Simulation summary

According to DFT-HSE06, PdF$_4$ (space group No. 43) has a calculated smallest direct gap of 2.983 eV.

At the GW (G0W0@HSE06) level, In$_3$GaAlN$_5$ (space group No. 160) (biaxial ε$_∥$ = -3%, (10-10) plane) shows a calculated smallest direct gap of 1.337 eV.

According to HSEsol, Tl$_3$In$_2$I$_5$ (space group No. 12) has a calculated smallest direct gap of 2.226 eV.

According to DFT-PBEsol, AlAg$_2$InO$_4$ (space group No. 164) (cell parameters taken from ScAg$_2$InO$_4$) has a calculated smallest direct gap of 1.440 eV.

According to DFT-HSE06, CaF$_2$ (space group No. 225) (-1% [110] uniaxial strain) has a calculated smallest direct gap of 9.724 eV. In experiments on unstrained CaF2 (Fm-3m), the smallest direct gap is 12.1 eV (far-UV reflectance).

According to r2SCAN+rVV10, CSe$_2$ (space group No. 167) has a calculated smallest direct gap of 2.490 eV.

According to DFT (LDA), CdAg$_2$I$_4$ (space group No. 121) has a calculated smallest direct gap of 1.591 eV.

According to PBEsol+D3(BJ), Ag2GaBSSe3 (space group P1) (+2% biaxial strain in the (001) plane) has a calculated smallest direct gap of 1.223 eV.

According to DFT-r2SCAN, NaCaLaF$_6$ (space group No. 143) (biaxial ε$_∥$ = -3%, (0001) plane) has a calculated smallest direct gap of 7.576 eV.

According to DFT-HSE06, cubic Li$_3$Sb (biaxial ε$_∥$ = +1%, (001) plane) has a calculated smallest direct gap of 3.014 eV. Measurements on Li3Sb (Fm-3m) find a smallest direct gap of 3.1 eV (film, optical).

According to DFT-PBEsol, ScSbO$_4$ (space group No. 65) (+1.6% [010] uniaxial strain) has a calculated smallest direct gap of 1.563 eV.

According to DFT-HSE06, Ga3Al4P3As4 (space group R3m) (on the lattice of In3Al4P3As4) has a calculated smallest direct gap of 1.471 eV.

At the M06 level, YInSTe (space group No. 160) shows a calculated smallest direct gap of 3.324 eV.

At the PBEsol0 level, Be$_2$Zn$_3$CdSe$_2$Te$_4$ (space group No. 5) (+1% [100] uniaxial strain) shows a calculated smallest direct gap of 2.655 eV.

According to PBEsol0, BiTeSe (space group No. 12) has a calculated smallest direct gap of 1.240 eV.

According to DFT-r2SCAN, Mg$_2$ZnSSe$_2$ (space group No. 44) has a calculated smallest direct gap of 2.849 eV.

According to DFT-HSE06, LiZnP (space group F-43m) has a calculated smallest direct gap of 2.509 eV.

According to DD-r2SCANH, r-BN (at 4.5 GPa) has a calculated smallest direct gap of 7.169 eV. Experimentally, BN (hexagonal (layered), P63/mmc) has a smallest direct gap of 6.42 eV (film, 300 K, photocurrent excitation spectroscopy).

According to DFT-HSE06, Li2TiF6 (space group Fm-3m) has a calculated smallest direct gap of 7.205 eV and a median energy of optical excitations of 11.55 eV.

At the DFT-HSE06 level, Pb$_2$ZrTiO$_6$ (space group No. 8) (biaxial ε$_∥$ = -3%, (010) plane) shows a calculated smallest direct gap of 3.448 eV, an energy relative to the unstrained structure of 19.37 meV per atom and an average in-plane stress (tensile positive) of -7.915 GPa.

According to DFT (LDA), RbBeP (space group P63/mmc) has a calculated smallest direct gap of 0.612 eV.

According to evGW@r2SCAN, TiSSe (space group Pnma) (on the lattice of ZrSSe) has a calculated smallest direct gap of 1.593 eV.

According to DFT (LDA), RbBaSbCl$_6$ (space group No. 149) (remark: doubtful: it relaxed to a cell whose proportions differ from the given one's by over 8%) has a calculated smallest direct gap of 3.421 eV.

According to DFT-HSE06, Ga2B4N3P3 (space group C222) (on the lattice of Al2B4N3P3) has a calculated smallest direct gap of 1.376 eV.

At the DFT-HSE06 level, HfTiN$_2$S (space group No. 107) shows a calculated smallest direct gap of 1.722 eV.

According to DFT-HSE06, AgSbO3 (space group C2/m) has a calculated smallest direct gap of 1.922 eV. Measurements on AgSbO3 (Fd-3m) find a band gap of 2.3 eV (powder, spectroscopic ellipsometry).

According to DFT-PBEsol, B2PSb (space group R3m) has a calculated smallest direct gap of 1.497 eV.

According to r2SCAN50, CdP$_2$ (space group No. 33) (-1.5% [010] uniaxial strain) has a calculated smallest direct gap of 4.650 eV. Experimentally, unstrained CdP2 (P43212) has a band gap of 2.02 eV (single crystal, 293 K).

According to r2SCAN+D3(BJ), GaSiO$_3$ (space group No. 162) has a calculated smallest direct gap of 4.306 eV.

According to r2SCAN50, Mn$_2$OSe (space group No. 43) has a calculated smallest direct gap of 5.275 eV and a maximum atom-resolved spin moment of 4.302 μ_B.

At the rMGGAC level, zinc blende MgTe (biaxial ε$_∥$ = +0.8%, (001) plane) shows a calculated smallest direct gap of 3.990 eV. In the lab, unstrained MgTe (zincblende, F-43m) shows a band gap of 3.4 eV (direct, low temperature).

At the DFT (LDA) level, YScAlN$_3$ (space group No. 156) shows a calculated smallest direct gap of 1.389 eV.